According to MACE-MPA-0+D3(BJ) (machine-learned potential), ordered W0.5Mo0.5SSe (No. 187) (remark: without LO-TO splitting) has a highest zone-center phonon of 467 cm⁻¹.
At the DFT (PBEsol) level, chalcopyrite ZnSnSb2 (under uniaxial strain of -0.8% in the [001] direction) (remark: without LO-TO splitting) shows a highest zone-center phonon of 202 cm⁻¹.
At the DFT (PBEsol) level, NbWO4 (No. 119) (remark: without LO-TO splitting) shows a highest zone-center phonon of 616 cm⁻¹.
According to revPBE, a nanosheet of InSbSeTe2 (remark: without LO-TO splitting) has a highest zone-center phonon of 174 cm⁻¹.
Experimentally, unstrained TaP (I41md) has a highest zone-centre phonon of 411 cm⁻¹ (single crystal, Raman at room temperature). At the PET-OMAD-S (machine-learned potential) level, TaP (No. 109) (under uniaxial strain of -1.6% in the [100] direction) (remark: without LO-TO splitting) shows a highest zone-center phonon of 396 cm⁻¹.
According to DFT (PBE), a nanosheet of MoSe2 (remark: without LO-TO splitting) has a highest zone-center phonon of 343 cm⁻¹.
At the DFT (PBE) level, CuAu-ordered In0.5Ga0.5Sb (No. 115) (remark: without LO-TO splitting) shows a highest zone-center phonon of 190 cm⁻¹.
At the GFN1-xTB (tight binding) level, ordered Sn0.25Si0.75C (No. 215) (remark: without LO-TO splitting) shows a highest zone-center phonon of 727 cm⁻¹.
As measured, unstrained Cu3NbS4 (P-43m) has a highest zone-centre phonon of 440 cm⁻¹ (infrared reflectivity). At the DFT (PBE) level, sulvanite Cu3NbS4 (P-43m) (on the lattice of Cu3VS4) (remark: without LO-TO splitting) shows a highest zone-center phonon of 423 cm⁻¹.
According to DFT (PBE), ordered Sc0.6In0.4N (No. 166) (remark: without LO-TO splitting) has a highest zone-center phonon of 605 cm⁻¹.
At the PET-OMAD-S (machine-learned potential) level, Co2HfSi2 (I4/mmm) (+2.4% uniaxial strain along [001], other dimensions held) (remark: without LO-TO splitting) shows a highest zone-center phonon of 491 cm⁻¹.
According to MACE-MPA-0+D3(BJ) (machine-learned potential), Cd3Se2Te (No. 156) (ε_biax = +1% in the (0001) plane) (remark: without LO-TO splitting) has a highest zone-center phonon of 182 cm⁻¹.
At the SevenNet-0+D3(BJ) (machine-learned potential) level, Al4Se3S (P3m1) (on the lattice of Ga4Se3S) (remark: without LO-TO splitting) shows a highest zone-center phonon of 481 cm⁻¹.
According to MACE-MPA-0+D3(BJ) (machine-learned potential), ordered CdS0.5Se0.5 (No. 156) (remark: without LO-TO splitting) has a highest zone-center phonon of 255 cm⁻¹.
At the PET-OMAD-S+D3(BJ) (machine-learned potential) level, Si2GeN4 (No. 11) (remark: without LO-TO splitting) shows a highest zone-center phonon of 1015 cm⁻¹.
At the MACE-MPA-0 (machine-learned potential) level, CoCu (P63/mmc) (remark: without LO-TO splitting) shows a highest zone-center phonon of 248 cm⁻¹.
At the DFT (PBE) level, Ge3SiO8 (P2) (+3% uniaxial strain along [100]) (remark: without LO-TO splitting) shows a highest zone-center phonon of 768 cm⁻¹.
In experiments on AlAs (zinc blende, F-43m), the highest zone-centre phonon is 363 cm⁻¹ (Raman). According to DFT (PBEsol), wurtzite AlAs (P63mc) (remark: without LO-TO splitting) has a highest zone-center phonon of 357 cm⁻¹.
At the DFT (PBEsol) level, Cd2MgS3 (No. 156) (remark: without LO-TO splitting) shows a highest zone-center phonon of 355 cm⁻¹.
At the MACE-MPA-0 (machine-learned potential) level, CdCN2 (R-3m) (remark: without LO-TO splitting) shows a highest zone-center phonon of 2037 cm⁻¹.
At the DFT-LDA level, MgZnO2 (P-4m2) (-0.5% biaxial strain in the (001) plane) (remark: without LO-TO splitting) shows a highest zone-center phonon of 560 cm⁻¹.
According to PBE+D3(BJ), 1T-PtSe2 (remark: without LO-TO splitting) has a highest zone-center phonon of 216 cm⁻¹.
According to PET-MAD-S 1.6 (machine-learned potential), Cs2AuSbI6 (No. 123) (remark: without LO-TO splitting) has a highest zone-center phonon of 122 cm⁻¹.
According to SevenNet-l3i5 (machine-learned potential), YSc2N3 (No. 71) (under uniaxial strain of +0.5% in the [100] direction) (remark: without LO-TO splitting) has a highest zone-center phonon of 551 cm⁻¹.
When ScN (Fm-3m) is measured, the highest zone-centre phonon is 340.7 cm⁻¹ (film, spectroscopic ellipsometry). According to revPBE+D3(BJ)-ATM, h-ScN (under uniaxial strain of -1% in the [0001] direction) (remark: without LO-TO splitting) has a highest zone-center phonon of 518 cm⁻¹.
At the MACE-MPA-0 (machine-learned potential) level, Sc3LaB (Pm-3m) (remark: without LO-TO splitting) shows a highest zone-center phonon of 225 cm⁻¹.
According to PET-OMAD-S (machine-learned potential), V2Se5 (No. 139) (remark: without LO-TO splitting) has a highest zone-center phonon of 315 cm⁻¹.
Measurements on unstrained InAs (F-43m) find a highest zone-centre phonon of 217 cm⁻¹ (at room temperature, by Raman scattering). At the DFT (PBE) level, zinc-blende InAs (No. 216) (ε_biax = -2.4% in the (001) plane) (remark: without LO-TO splitting) shows a highest zone-center phonon of 206 cm⁻¹.
In experiments on unstrained TiO2 (anatase, I41/amd), the highest zone-centre phonon is 639 cm⁻¹ (powder, Raman). According to DFT (PBE), anatase TiO2 (+2% strain along [110], no Poisson relaxation) (remark: without LO-TO splitting) has a highest zone-center phonon of 578 cm⁻¹.
According to SevenNet-0 (machine-learned potential), NiAg (R-3m) (remark: without LO-TO splitting) has a highest zone-center phonon of 234 cm⁻¹.
At the Stillinger-Weber (force field) level, a nanosheet of ordered W0.5Mo0.5S2 (isotropic in-plane strain of +1%) (remark: without LO-TO splitting) shows a highest zone-center phonon of 498 cm⁻¹.
At the MACE-MPA-0 (machine-learned potential) level, Ca2Bi2O5 (P21/c) (remark: without LO-TO splitting) shows a highest zone-center phonon of 577 cm⁻¹.